Task: estimate the revPBE result for h-ScN [P63/mmc].
Answer: CBM effective mass 0.36 m_e

Q: What does PBEsol give for rhombohedral LaY$_2$AlO$_6$ [R3, No. 146]?
A: The E$_f$ is -3.35 eV atom⁻¹.

Task: estimate the r2SCAN result for HfTiSi2 [P21/c] (2 + 2 superlattice).
Answer: average volume per atom 15.9 A^3/atom

Q: What does r2SCAN give for orthorhombic ordered Ga$_{0.75}$Al$_{0.25}$As [Amm2, No. 38]?
A: The calculated density is 4.883 g/cm³, the mean nearest-neighbour distance is 2.453 Å, the unit-cell parameter a is 4.011 Å, the lattice constant b is 8.025 Å, the c lattice constant is 11.32 Å and the avg. distance from As to its 4 NNs is 2.455 Å.

Q: What does PBE+D3(BJ) give for a 2D sheet of Bi$_2$Te$_3$?
A: The E$_{vac}$ − E$_{CBM}$ is 4.30 eV.

Task: estimate the LDA result for a 2D sheet of WS$_2$.
Answer: E$_f$ -1.01 eV atom⁻¹

Q: What does PBE+D3(BJ) give for a 2D sheet of HfSeTe (two layers, parallel, Te over Hf)?
A: The unit-cell parameter a is 3.807 Å, the mean nearest-neighbour distance is 2.736 Å, the out-of-plane distance between the outermost atoms is 9.932 Å and the vertical separation of the two layer centers is 6.561 Å.

Task: estimate the PBE+D3(BJ) result for a 2D sheet of PbI$_2$ (two layers, parallel, I over I).
Answer: bilayer binding energy 0.119 J/m^2

Task: estimate the SevenNet-0 (machine-learned potential) result for B2 CrFe (1 + 1 superlattice).
Answer: average volume per atom 11.4 A^3/atom

Task: estimate the PBE result for orthorhombic Li$_2$BaSi [Pmmn, No. 59].
Answer: calculated band-gap energy 0.00 eV

Q: What does PBE give for trigonal In$_3$NPSb [P3m1, No. 156]?
A: The average volume per atom is 25.6 A^3/atom.

Q: What does PET-OMat-S (machine-learned potential) give for trigonal ordered Mo$_{0.5}$W$_{0.5}$N [P3m1, No. 156] (2 + 2 superlattice)?
A: The polycrystalline shear modulus in the Voigt-Reuss-Hill approximation is 206.1 GPa, the VRH Young's modulus is 521.1 GPa and the highest zone-center phonon frequency of the computed cell is 621.1 cm^-1.

Task: estimate the LDA result for monoclinic HfCl$_4$ [P2/c, No. 13] (remark: doubtful: it includes the strain energy of another functional's geometry).
Answer: E$_f$ -2.04 eV atom⁻¹
When HfCl4 (P2/c) is measured, the formation enthalpy is -239 kcal/mol, or -2.073 eV/atom.

Q: What does SevenNet-0 (machine-learned potential) give for orthorhombic Cd$_2$ZnS$_2$Te [Imm2, No. 44]?
A: The polycrystalline shear modulus in the Voigt-Reuss-Hill approximation is 13.60 GPa, the VRH Young's modulus is 37.21 GPa, the Poisson's ratio from the Hill-averaged bulk and shear moduli is 0.368, the v$_L$ (polycrystal) is 3.642 km s⁻¹, the polycrystalline shear wave velocity is 1.664 km s⁻¹ and the Θ$_D$ (elastic) is 185.8 K.

Q: What does LDA give for a 2D sheet of Sb$_2$SeTe$_2$ (two layers, parallel, Te over Sb)?
A: The calculated band-gap energy is 0.36 eV.

Q: What does r2SCAN give for chalcopyrite CuGaS$_2$ [I-42d, No. 122]?
A: The CBM effective mass is 0.16 m_e.
Measurements on it find an electron mass of 0.13 m_e (phase-shift-difference).

Q: What does PBE+D3(BJ) give for a 2D sheet of PtClBr (two layers, turned 180°, Br over Br)?
A: The mean nearest-neighbour distance is 2.562 Å and the vertical separation of the two layer centers is 5.290 Å.

Q: What does MACE-MPA-0 (machine-learned potential) give for 2H delafossite CuGaO$_2$?
A: The average volume per atom is 11.5 A^3/atom.
Experimentally, CuGaO2 (R-3m) has a volume of 11.32 Å³/atom (diffraction).

Q: What does rev-vdW-DF2 give for a 2D sheet of ordered GaTe$_{0.5}$Se$_{0.5}$ (two layers, parallel, Te over a hollow) (remark: doubtful)?
A: The IP is 5.68 eV.

Q: What does LDA give for monoclinic BaCaZrNbO$_6$ [Cm, No. 8] (1 + 1 superlattice) (remark: doubtful: it includes the strain energy of another functional's geometry)?
A: The E$_f$ is -3.37 eV atom⁻¹.

Q: What does RPBE give for Si2N2O [Cmc21]?
A: The CBM effective mass is 0.45 m_e.

Task: estimate the MACE-MPA-0 (machine-learned potential) result for orthorhombic VCrS$_4$ [P222$_1$, No. 17] (2 + 2 superlattice).
Answer: bulk elastic modulus 18 GPa

Task: estimate the PBE result for a sheet of MoTe2 (two layers, turned 180°, Te over Te).
Answer: E$_{vac}$ − E$_{CBM}$ 3.75 eV

Task: estimate the r2SCAN result for monoclinic CdHgZn$_2$Se$_2$Te$_2$ [Pm, No. 6] (1 + 1 superlattice).
Answer: calculated band-gap energy 0.61 eV

Task: estimate the PBEsol result for tetragonal AgPb [P4/nmm, No. 129] (2 + 2 superlattice).
Answer: ρ × λ (directional average) 10.09 10⁻¹⁶ Ω m², ρλ perpendicular to the c-axis 9.400 10⁻¹⁶ Ω m², ρ × λ parallel to the c axis 11.84 10⁻¹⁶ Ω m², Poisson's ratio from the Hill-averaged bulk and shear moduli 0.395, v$_L$ (polycrystal) 2.616 km s⁻¹ and polycrystalline shear wave velocity 1.092 km s⁻¹

Q: What does PBE give for orthorhombic ordered Hf$_{0.5}$Ti$_{0.5}$O$_2$ [Pmma, No. 51] (2 + 2 superlattice)?
A: The calculated density is 6.213 g/cm³, the mean nearest-neighbour distance is 1.994 Å, the unit-cell parameter a is 3.917 Å, the lattice constant b is 3.900 Å, the c lattice constant is 10.16 Å and the avg. distance from Ti to its 6 NNs is 1.986 Å.
Experimentally, Hf0.5Ti0.5O2 (Pbcn) has a density of 7.21 g/cm³.

Task: estimate the LDA result for tetragonal TiSnO$_4$ [P-42$_1$m, No. 113] (4 + 4 superlattice).
Answer: average volume per atom 10.9 A^3/atom

Q: What does PBE give for HfZrSiGeO8 [I-4] (1 + 1 superlattice) (remark: doubtful)?
A: The hole effective mass (harmonic mean over directions) is 1.500 m_e.

Task: estimate the LDA result for cubic Li [Fm-3m, No. 225].
Answer: density of states N(E) averaged over approximately E$_F$ ± 0.4 eV 0.482 states/eV per atom, ħω_p (directional average) 6.601 eV and ρ × λ (directional average) 9.363 10⁻¹⁶ Ω m²
In experiments on Li (Im-3m), the plasma energy is 6.4 eV (by fitting optical data).

Q: What does LDA give for a 2D sheet of VS$_2$ (two layers, turned 180°, S over S)?
A: The density of states N(E) averaged over approximately E$_F$ ± 0.2 eV is 0.962 states/eV per atom and the highest spin magnetic moment among all atomic sites is 0.000 Bohr magnetons.

Task: estimate the PBE result for monoclinic TiPdPtNiSi$_4$ [Pm, No. 6] (1 + 1 superlattice).
Answer: calculated density 7.305 g/cm³, mean nearest-neighbour distance 2.425 Å, unit-cell parameter a 5.515 Å, lattice constant b 3.495 Å, c lattice constant 6.136 Å and lattice parameter β (conventional cell) 90.87 degrees

Q: What does optB88-vdW give for a 2D sheet of ordered In$_{0.5}$Ga$_{0.5}$O (two layers, turned 180°, O over a hollow)?
A: The bilayer binding energy is 0.487 J/m^2.